[r²SCAN] ScHfV2Si2 [I4mm]: calculated bandgap = 0.00 eV
[HSE] ZnAlSbI [P-3m1]: calculated bandgap = 1.20 eV
[r2SCAN+rVV10] NaYCl4 [P2/c]: calculated bandgap = 5.13 eV
[DD-r2SCANH with spin-orbit coupling] RbBiRh2O6 [R-3]: calculated bandgap = 2.11 eV
[r2SCAN+rVV10] Cd2Br3 [P-3m1]: calculated bandgap = 2.13 eV
[HSE] SrCaSn [Pnma]: calculated bandgap = 0.67 eV
[r²SCAN] Li4ZnS3 [Imm2]: calculated bandgap = 3.74 eV
[r²SCAN] Ca2MgTeO6 [P-1]: calculated bandgap = 3.67 eV
[r²SCAN] L12 ScPd3: calculated bandgap = 0.00 eV
[r²SCAN] DyNiPt3Al5 [Cm] (remark: 4f levels left out): calculated bandgap = 0.00 eV
[GW (G0W0 from r2SCAN)] ZnInGaO4 (IGZO) [R3m]: calculated bandgap = 3.48 eV [expt.: ZnInGaO4 (R-3m): band gap 3.5 eV (single crystal)]
[HSE] TlAlS2 [C2/c]: calculated bandgap = 2.16 eV
[DD-r2SCANH with spin-orbit coupling] LaY2O3Br3 [C2/m]: calculated bandgap = 5.84 eV
[HSE] Li2SnTe3 [C2/m]: calculated bandgap = 0.15 eV
[HSE] ThSiSe [Imm2]: calculated bandgap = 0.00 eV
[HSE] Si3BC3P [P3m1]: calculated bandgap = 1.35 eV
[HSE] RbScO2 [R-3m]: calculated bandgap = 4.92 eV
[HSE] Li2PbZn3Cl12 [P-31m]: calculated bandgap = 2.75 eV
[HSE] BiSiI [P3m1]: calculated bandgap = 0.75 eV
[r²SCAN] Li2MgGeO4 (lithium magnesium germanate) [Pnma]: calculated bandgap = 4.73 eV [expt.: Li2MgGeO4 (orthorhombic Pmn2_1, Pmn21): band gap 5.47 eV (powder, 300 K, diffuse reflectance spectroscopy)]
[HSE] inverse perovskite lithium strontium hydride [Pm-3m]: calculated bandgap = 2.77 eV
[r²SCAN] ScAlO3 [R3c]: calculated bandgap = 5.26 eV
[r²SCAN] CaCu4Al [Cmmm]: calculated bandgap = 0.00 eV
[r²SCAN] CaHfSiO5 [C2/c]: calculated bandgap = 5.59 eV